Computed values

MoAs in I41md, ε_biax = -1% in the (001) plane by DFT-PBEsol => calculated E_gap 0.00 eV
cubic perovskite BaLiF3 by DFT (LDA) (remark: without LO-TO splitting) => ω_max(Γ) 405 cm⁻¹
rock-salt LaP, ε_biax = +1.5% in the (001) plane by DFT-PBE => E(ε) − E(0) 6.564 meV atom⁻¹, average in-plane stress (tensile positive) 2.455 GPa
BSb, sheet by DFT (r2SCAN) => calculated E_gap 0.44 eV
Cr2Y5B7 in Cmmm by DFT-PBE => a-axis lattice constant 8.264 Å, b 14.52 Å, c-axis length 3.679 Å
PtRuMn6O2 in P4/mmm by DFT-PBEsol => net spin moment 1.86 μ_B/atom
Sb2OTe2, sheet, -0.75% biaxial strain in its plane by DFT-PBE => ionisation energy 4.58 eV
Ge2Al2Se5 in P-3m1 by DFT (LDA) => density of states within about 0.2 eV of the Fermi energy 0.038 states/eV per atom
YOCl, sheet by DFT-PBE => ionisation energy 7.59 eV
PtZrSi in F-43m, in the TiPtSi lattice by DFT (r2SCAN) => calculated Eg^dir 2.253 eV
Sc in R-3m, ε_biax = +1% in the (0001) plane by DFT-PBEsol => strain perpendicular to the (0001) plane -0.544 %
beta-Li3Sb by DFT-PBE => conduction-band effective mass 0.36 m0
Ag4Pd3Pt2Fe3 in P2/m by DFT-PBEsol (remark: not the ground state) => D_calc 12.27 g/cm³, mean nearest-neighbour distance 2.678 Å, a-axis lattice constant 5.576 Å, b 3.803 Å, c-axis length 8.652 Å, β (conventional cell) 105.2 degrees
ordered Na0.5Li0.5NbO3 in R3 by DFT (r2SCAN) (remark: doubtful: it includes the strain energy of another functional's geometry) => formation energy -2.67 eV/atom
CuNi2W in Fm-3m by DFT (LDA) => calculated E_gap 0.00 eV
2H-CuInO2 in P63/mmc, -1.2% biaxial strain in the (0001) plane by DFT-PBEsol (remark: without LO-TO splitting) => ω_max(Γ) 717 cm⁻¹ [measured: unstrained CuInO2 (3-layer polytype, R-3m): highest zone-centre phonon 678 cm⁻¹ (powder, Raman)]
ordered In0.5Ga0.5S0.25Se0.75, 2D slab, strained -0.75% along both in-plane axes by DFT-PBEsol => E(ε) − E(0) 1.025 meV atom⁻¹, mean normal membrane stress (tension positive) -0.621 N/m
SrNi2Ge2O7 in Cmcm by PBE+U => atomic volume 14.7 Å^3/atom
NbV2TiO8 in Immm by DFT-PBEsol => atomic volume 10.4 Å^3/atom
ordered W0.5Mo0.5SSe in P3m1, ε_biax = -1.2% in the (0001) plane by GFN1-xTB (tight binding) => atomic volume 17.9 Å^3/atom
B1 KBr by DFT-PBEsol (remark: without LO-TO splitting) => ω_max(Γ) 114 cm⁻¹ [measured: KBr (Fm-3m): highest zone-centre phonon 115 cm⁻¹ (film, far-infrared transmission)]
Sc2BiO4I in P4/mmm by mBJ => conduction-band effective mass 1.02 m0
WMo2N3 in P63/mmc by MACE-MPA-0 (machine-learned potential) => atomic volume 10.0 Å^3/atom
ordered Hf0.5Zr0.5Si0.5Ge0.5O4 in I-4m2 by DFT-PBE => harmonic mean of the directional hole effective masses 2.689 m0
ScY3O6 in Cmc21 by hybrid DFT (HSE06) => calculated E_gap 5.39 eV
W2TaO8 in Amm2, uniaxially strained by +1.6% along [010], zero transverse strain by DFT-PBEsol => density of states within about 0.4 eV of the Fermi energy 0.192 states/eV per atom, E(ε) − E(0) 3.937 meV atom⁻¹, σ_uniaxial (tensile > 0) 7.127 GPa
orthorhombic NaH2N by DFT-PBEsol => longest N–neighbour distance in the first coordination sphere 1.035 Å
ordered In0.4Al0.6As in R3m, ε_biax = +1% in the (0001) plane by LAK => calculated Eg^dir 1.223 eV
SnCo3PtS2 in R-3m, +1.6% [0001] uniaxial strain by DFT-PBEsol => largest on-site spin moment 0.789 Bohr magnetons, E(ε) − E(0) 1.492 meV atom⁻¹, σ_uniaxial (tensile > 0) 2.349 GPa
AlInZn3O6 in R3m by DFT (LDA) => calculated E_gap 0.55 eV
Ru3Pt in Pm-3m by MACE-MPA-0 (machine-learned potential) => atomic volume 14.2 Å^3/atom
FeCaO2 in P4/mmm by LAK => net spin moment 0.89 μ_B/atom